Simulation summary

crystal	symmetry	system	experiment	method	remark	result
Mg₂Sc₂Co	I4/mmm	-	-	r2SCAN meta-GGA	-	lattice constant a 3.214 Å; lattice constant c 19.60 Å; density 3.240 g/cm³; mean distance to the nearest neighbour 2.879 Å; shortest distance between two atoms 2.725 Å
MgPbSnSe₃	P3m1	neutral vacancy on the Se sublattice (next to 3 Pb and 3 Sn), 54 atoms per supercell	-	evGW0@PBEsol	-	calculated widest gap near the Fermi level 0.673 eV; calculated gap between filled and empty levels 0.673 eV
VMoNi₁₂Ga₂	I4/mmm	-	-	PET-OMat-S (machine-learned potential)	-	volume 11.4 Å³/atom
HfCrFeAl	F-43m	(110) surface, 4.3 Å film	-	DFT (PBEsol)	-	magnetic moment 0.90 μB/atom
Ti₅Mn₄Co	P4/mmm	neutral vacancy on the Ti sublattice (site 1 of 3), 40 atoms per supercell	-	r2SCAN meta-GGA	doubtful	density of states within about 0.4 eV of the Fermi level 0.741 states/eV per atom; spin polarisation near the Fermi level -35.93 %; net spin moment of the cell 16.84 μB; largest spin moment on one atom 2.957 μB
Zr₃Ta₃NiGe₂	P6̄2m	-	-	PET-OMat-S (machine-learned potential)	-	elastic Debye temperature 331.7 K
CaCo2BP	I4mm	-	-	optPBE-vdW	-	density of states within about 0.4 eV of the Fermi level 0.444 states/eV per atom
(001)-oriented RuNbO₄ surface	P4̄2₁m	slab thickness = 11.5 Å	-	r2SCAN+D3(BJ)-ATM	-	density of states within about 0.2 eV of the Fermi level 0.368 states/eV per atom
PbCd₅Se₆	R3	neutral Se self-interstitial, 24 atoms per supercell	-	HSE06 hybrid DFT	-	calculated widest gap near the Fermi level 1.329 eV; calculated gap between filled and empty levels 1.329 eV
(010)-oriented Sn₂Si₅C surface	Cm	slab thickness = 7.7 Å	-	HSE06 hybrid DFT	doubtful	electron affinity 4.74 eV
(110)-oriented Ti₄IrCu surface	P4/mmm	slab thickness = 8.5 Å	-	r2SCAN+SOC	-	density of states within about 0.2 eV of the Fermi level 0.910 states/eV per atom
Pb2SeTe	I41/amd	(110) surface, 8.9 Å film	bulk PbSe0.5Te0.5 (alloy, Fm-3m): band gap 0.3 eV (300 K, optical gap)	HISS	-	calculated band gap 1.65 eV
Tl2GeF6	Fm-3m	-	-	r2SCAN meta-GGA	-	lattice constant a 8.502 Å; density 6.436 g/cm³; mean distance to the nearest neighbour 2.082 Å; shortest distance between two atoms 1.814 Å
Pt3NiO8	R-3m	-	-	r2SCAN+rVV10	-	formation energy -0.66 eV/atom
Ga₆PSb₅	C2	-	-	r2SCAN meta-GGA	-	formation energy -0.26 eV/atom
IrCoPtAl	P4mm	-	-	DFT (PBEsol)	-	density of states within about 0.2 eV of the Fermi level 0.826 states/eV per atom; mean Fermi velocity 3.116 10⁵ m/s; spin polarisation near the Fermi level -49.50 %; shear modulus (Hill average) 106.4 GPa; Young's modulus (Hill average) 278.5 GPa; elastic constant C11 430.2 GPa
Cd₂OS	I4̄2d	P-for-S substitution, 25% P-doped	-	r2SCAN meta-GGA	-	lattice constant a 5.564 Å; lattice constant c 10.61 Å; mean distance from the doped site to its 4 nearest neighbours 2.532 Å; change in volume per atom 0.320 %
RhAl3	Pnma	-	-	DFT (PBEsol)	-	formation energy -0.64 eV/atom
(101̄0)-oriented Nb₂NiAl₃ surface	P6₃/mmc	slab thickness = 4.4 Å	-	HSE06 hybrid DFT	-	density of states within about 0.2 eV of the Fermi level 0.560 states/eV per atom
PdAu3Cu2In3	P-62m	(10-10) surface, 6.6 Å film	-	DFT (PBEsol)	-	density of states within about 0.2 eV of the Fermi level 0.431 states/eV per atom
InAl₂P₂As	P6₃mc	Si-for-As substitution, 1/8 substitution	-	r2SCAN meta-GGA	-	substitution energy 1.65 eV
BaCaY₄O₈	F4̄3m	-	-	AK13	-	hole mass (harmonic mean over directions) 1.981 m_e
ZrRuRhGa	F4̄3m	-	-	r2SCAN+D3(BJ)	-	density of states within about 0.4 eV of the Fermi level 0.141 states/eV per atom
Na2PtS2	Immm	(010) surface, 16.5 Å film	-	DFT-LDA	doubtful: it includes the strain energy of another functional's geometry	surface energy 0.51 J/m2
Ga₅Al₂P₄Sb₃	Cm	Ge-for-Sb substitution (site 2 of 3), 1/9 substitution	-	mBEEF	doubtful: it includes the strain energy of another functional's geometry	substitution energy 0.33 eV
SrAlGeH	P3m1	Hg-for-Al substitution, 1/18 substitution	-	DFT-LDA	doubtful: it includes the strain energy of another functional's geometry	substitution energy 1.01 eV
(101̄0)-oriented FeCo₄Pt surface	P6/mmm	slab thickness = 13.8 Å	-	DFT (PBEsol)	-	magnetic moment 1.65 μB/atom
RuWO₅	Pmma	neutral F interstitial, 28-atom supercell, referenced to the pure elements	-	MS0	doubtful: it includes the strain energy of another functional's geometry	formation energy 0.02 eV
MgCd₅S₂Te₄	Cm	neutral vacancy on the S sublattice (next to 2 Cd and 2 Mg), 24-atom supercell, referenced to the pure elements	-	PET-OMat-S+D3(BJ) (machine-learned potential)	-	formation energy 3.25 eV
(010)-oriented Li₃Tl₂Br₅ surface	C2/m	slab thickness = 6.3 Å	-	HSE06 hybrid DFT	-	surface energy 0.17 J/m2
Nb₄SnSe₈	F4̄3m	As-for-Sn substitution, 1/4 substitution	-	r2SCAN meta-GGA	doubtful: the moment doesn't fit the electron count, so bands are partly filled on this k-mesh	net spin moment of the cell 1.998 μB; largest spin moment on one atom 0.293 μB
Zr₂InAl	P4/mmm	Si-for-Al substitution, 1/8 substitution	-	HSE06 hybrid DFT	-	density of states within about 0.4 eV of the Fermi level 0.506 states/eV per atom